Simulation summary

With PBE, we obtain for tetragonal Sr2ZrPbO6 (P4/mmm, no. 123) a calculated density of 6.277 g/cm³, a mean nearest-neighbor separation of 2.266 Å, a lattice parameter a of 5.962 Å, a lattice parameter c of 4.239 Å and a mean distance between the strontium site and the 12 closest atoms of 2.987 Å. With PBE, we obtain for orthorhombic Ta2S5 (Cmmm, no. 65) a calculated density of 5.010 g/cm³, a mean nearest-neighbor separation of 2.393 Å, a lattice parameter a of 4.907 Å, a unit-cell edge length b of 14.81 Å, a lattice parameter c of 4.763 Å and an average distance from the S site to its first coordination shell of 2.429 Å. Calculations on trigonal HfSi4C5 (P3m1, no. 156) with PBE yield a calculated density of 5.033 g/cm³, a mean nearest-neighbor separation of 1.922 Å, a lattice parameter a of 3.183 Å, a lattice parameter c of 13.20 Å and a mean distance between the hafnium site and the 4 closest atoms of 2.110 Å. Calculations on cubic Y3ScCu4 (Im-3m, no. 229) (under biaxial strain of +1.5% in the (001) plane) with PBE yield a calculated density of 5.729 g/cm³, a mean nearest-neighbor separation of 2.987 Å, a shortest Y–neighbor distance in the first coordination shell of 2.987 Å, a longest Y–X distance (X = first-shell neighbor) of 2.987 Å and an ε⊥ (normal to the (001) plane) of -1.401 %. With r2SCAN, we obtain for monoclinic Ba4Y2ScSbSe10 (Cm, no. 8) a calculated density of 5.122 g/cm³, a mean nearest-neighbor separation of 2.866 Å, a lattice parameter a of 18.05 Å, a unit-cell edge length b of 4.385 Å, a lattice parameter c of 13.79 Å and a β (conventional cell) of 90.00 °. Calculations on tetragonal ordered GeS0.5Te0.5 (P4/mmm, no. 123) with PBE yield a calculated density of 5.288 g/cm³, a mean nearest-neighbor separation of 2.882 Å, a lattice parameter a of 4.075 Å, a lattice parameter c of 5.765 Å and a mean distance between the germanium site and the 6 closest atoms of 2.882 Å. With r2SCAN, we obtain for tetragonal ordered MgSe0.25Te0.75 (I-42m, no. 121) a calculated density of 3.665 g/cm³, a mean nearest-neighbor separation of 2.671 Å, a lattice parameter a of 6.332 Å, a lattice parameter c of 12.63 Å and a mean distance between the magnesium site and the 4 closest atoms of 2.742 Å. With PBEsol, we obtain for rhombohedral Li2NbPO6 (R3, no. 146) a calculated density of 4.094 g/cm³, a mean nearest-neighbor separation of 1.805 Å, a lattice parameter a of 4.910 Å, a lattice parameter c of 13.62 Å and a mean distance between the phosphorus site and the 6 closest atoms of 1.727 Å. Calculations on orthorhombic TiVO4 (Cmmm, no. 65) with PBEsol yield a calculated density of 4.488 g/cm³, a mean nearest-neighbor separation of 1.920 Å, a lattice parameter a of 6.441 Å, a unit-cell edge length b of 6.502 Å, a lattice parameter c of 2.877 Å and a mean distance between the titanium site and the 6 closest atoms of 1.951 Å. Calculations on loellingite iron diarsenide with PBEsol yield a calculated density of 7.700 g/cm³, a mean nearest-neighbor separation of 2.332 Å, a lattice parameter a of 5.259 Å, a unit-cell edge length b of 5.923 Å, a lattice parameter c of 2.848 Å and a mean distance between the arsenic site and the 3 closest atoms of 2.350 Å. As measured, it has a density of 7.48 g/cm³ (loellingite, 298 K) and a = 5.301, b = 5.986, c = 2.882 Å (diffraction, on the paper's own axes). With rVV10, we obtain for trigonal Pb2SeCTe5 (P3m1, no. 156) a calculated density of 6.977 g/cm³, a mean nearest-neighbor separation of 2.936 Å, a lattice parameter a of 4.230 Å, a lattice parameter c of 17.56 Å and an average distance from the Pb site to its first coordination shell of 3.227 Å. Calculations on trigonal ordered Cd0.25Zn0.75O (P3m1, no. 156) with PBEsol yield a calculated density of 6.051 g/cm³, a mean nearest-neighbor separation of 1.985 Å, a lattice parameter a of 3.293 Å, a lattice parameter c of 10.89 Å and a mean distance between the cadmium site and the 4 closest atoms of 2.159 Å. Calculations on orthorhombic CaCuO2 (Cmcm, no. 63) with PBEsol yield a calculated density of 4.573 g/cm³, a mean nearest-neighbor separation of 1.985 Å, a lattice parameter a of 3.290 Å, a unit-cell edge length b of 15.63 Å, a lattice parameter c of 3.831 Å and a mean distance between the calcium site and the 7 closest atoms of 2.459 Å. Calculations on rhombohedral Ti3HfCP3 (R3m, no. 160) with PBE yield a calculated density of 6.022 g/cm³, a mean nearest-neighbor separation of 2.406 Å, a lattice parameter a of 3.423 Å, a lattice parameter c of 34.82 Å and a mean distance between the phosphorus site and the 6 closest atoms of 2.523 Å. With PBEsol, we obtain for tetragonal AsGaAl2N4 (P-42m, no. 111) a calculated density of 4.470 g/cm³, a mean nearest-neighbor separation of 1.943 Å, a lattice parameter a of 4.545 Å, a lattice parameter c of 4.580 Å and a mean distance between the arsenic site and the 4 closest atoms of 2.111 Å. Calculations on IrNiSi (F-43m) with LDA yield a calculated density of 11.44 g/cm³, a mean nearest-neighbor separation of 2.360 Å, a lattice parameter a of 5.451 Å and a mean distance between the iridium site and the 4 closest atoms of 2.360 Å.